Simulation summary

BiSbSeTe2, sheet, -1% biaxial strain in its plane
functional: WC
ionization potential: 4.4 eV

rhombohedral NiAg [R-3m], 1.5 GPa
functional: PW91
mean Fermi velocity: 3.325 10⁵ m/s
largest spin moment on one atom: 0.289 μB

cubic perovskite lanthanum chromite
functional: PBE
remark: not the ground state
density: 6.698 g/cm³
mean distance to the nearest neighbour: 2.110 Å
lattice constant a: 3.898 Å
mean distance from the Cr site to its 6 nearest neighbours: 1.949 Å
measured: a = 3.9 Å (diffraction); LaCrO3 (perovskite, Pnma): density 6.74 g/cm³

orthorhombic CoTiCu2 [Pmmm], in the unit cell of CoNiCu2
functional: MS2
density of states within about 0.2 eV of the Fermi level: 0.633 states/eV per atom
mean Fermi velocity: 3.458 10⁵ m/s
spin polarisation near the Fermi level: -11.78 %
largest spin moment on one atom: 1.221 μB

rhombohedral Ti2CN [R-3m], +3% (0001) biaxial strain, out-of-plane dimension fixed
functional: WC
density of states within about 0.2 eV of the Fermi level: 0.352 states/eV per atom
mean Fermi velocity: 5.592 10⁵ m/s

rhombohedral In2GaAlO6 [R3]
functional: PBE
computed smallest direct gap: 1.868 eV

orthorhombic VNbO4 [Cmmm], +2% (010) biaxial strain, out-of-plane dimension fixed
functional: SevenNet-l3i5 (machine-learned potential)
energy relative to the unstrained cell: 16.79 meV/atom
mean in-plane stress, positive in tension: 10.98 GPa

orthorhombic Ta3SbO10 [Pmm2]
functional: PBE+U
hole mass (harmonic mean over directions): 2.033 m_e

tetragonal MnFeNi6 [P4/mmm], (001) in-plane biaxial strain of +1%
functional: SCAN
net magnetic moment: 1.4 μB per atom

tetragonal Mn2IrPd [P4/mmm]
functional: revPBE
remark: not the ground state
density of states within about 0.2 eV of the Fermi level: 0.704 states/eV per atom
mean Fermi velocity: 3.178 10⁵ m/s
spin polarisation near the Fermi level: 48.19 %
largest spin moment on one atom: 3.740 μB

HfZr2TiO8 [I-4], +2% uniaxial strain along [110]
functional: MACE-MPA-0 (machine-learned potential)
volume: 11 Å³ per atom

MgZnSiO4 [Imma], +2.4% uniaxial strain along [010]
functional: HSE06@PBE
computed band gap: 5.0 eV

rhombohedral gallium(III) sulfide [R-3c]
functional: PBEsol
remark: without LO-TO splitting
highest zone-center phonon frequency: 363 cm⁻¹
measured: Ga2S3 (Cc): highest zone-centre phonon 407 cm⁻¹ (powder, Raman scattering)

monoclinic Na2CoSnO4 [C2/m]
functional: PBEsol
formation energy: -1.5 eV per atom

rhombohedral Li4CoZnIn2 [R3m]
functional: WC
volume: 15 Å³ per atom

Ru3Pt [P-6m2], -1.5% biaxial strain in the (0001) plane
functional: PET-MAD-S 1.6 (machine-learned potential)
volume: 14 Å³ per atom

tetragonal ScInN2 [P4/mmm], +3.6% [110] uniaxial strain
functional: PET-OMat-S (machine-learned potential)
volume: 13 Å³ per atom

hexagonal Ge3Si [P-6m2], -1% [0001] uniaxial strain
functional: LDA
volume: 22 Å³ per atom

monoclinic Mg3CdCu4O8 [Pm]
functional: MACE-MPA-0 (machine-learned potential)
formation energy: -1.4 eV per atom

monoclinic Cd2Ti2P3Cl3 [C2/m]
functional: PBE+D3(BJ)
lattice constant a: 17.28 Å
lattice constant b: 3.602 Å
lattice constant c: 6.582 Å
density: 4.239 g/cm³
mean distance to the nearest neighbour: 2.486 Å
β of the conventional cell: 96.16 °

h-BN [P63/mmc]
functional: MS2
remark: doubtful
hole mass (harmonic mean over directions): 1.001 m_e

trigonal SiGe11 [P3m1], -1.5% [11-20] uniaxial strain
functional: PET-OMat-S (machine-learned potential)
volume: 23 Å³ per atom

tetragonal Al5P3As2 [I-4m2]
functional: PBE
bulk modulus: 76 GPa

KTaO3 [Pm-3m], -1.6% biaxial strain in the (001) plane
functional: MACE-MPA-0 (machine-learned potential)
volume: 13 Å³ per atom
measured: unstrained KTaO3 (Pm-3m): volume 12.69 Å³/atom (298 K, diffraction)

orthorhombic SbTaSe4 [Cmmm]
functional: PBEsol
remark: without LO-TO splitting
highest zone-center phonon frequency: 229 cm⁻¹

Pt4GeSi3 [Cmc21], -1% biaxial strain in the (001) plane
functional: PBEsol
density of states within about 0.4 eV of the Fermi level: 0.248 states/eV per atom
energy relative to the unstrained cell: 2.725 meV/atom
mean in-plane stress, positive in tension: -2.740 GPa

Fe2Co5 [I4/mmm]
functional: PET-OMat-S (machine-learned potential)
elastic constant C44: 92.90 GPa
Poisson's ratio (Hill average): 0.329
longitudinal speed of sound in a polycrystal: 5.243 km/s
transverse speed of sound in a polycrystal: 2.647 km/s
elastic Debye temperature: 395.9 K

trigonal silicon carbide [P3m1], (0001) in-plane biaxial strain of -0.75%
functional: GFN1-xTB (tight binding)
computed smallest direct gap: 2.925 eV
measured: unstrained SiC (3C, F-43m): smallest direct gap 6.0 eV (298 K)

zinc-blende gallium phosphide
functional: mBJ
mean electron effective mass: 0.34 electron masses
measured: electron mass 0.35 m_e (zincblende)

TiSTe, 2D sheet, -1% in-plane biaxial strain
functional: SevenNet-l3i5 (machine-learned potential)
remark: without LO-TO splitting
highest zone-center phonon frequency: 316 cm⁻¹

cubic Al3InN4 [P-43m], 3 GPa
functional: PET-MAD-S 1.6 (machine-learned potential)
remark: without LO-TO splitting
highest zone-center phonon frequency: 716 cm⁻¹

ZnSnO3 [R32]
functional: PBE+D3(BJ)
hole mass (harmonic mean over directions): 1.718 m_e
shear modulus (Hill average): 53.28 GPa
Young's modulus (Hill average): 143.0 GPa
elastic constant C11: 251.4 GPa
elastic constant C12: 135.5 GPa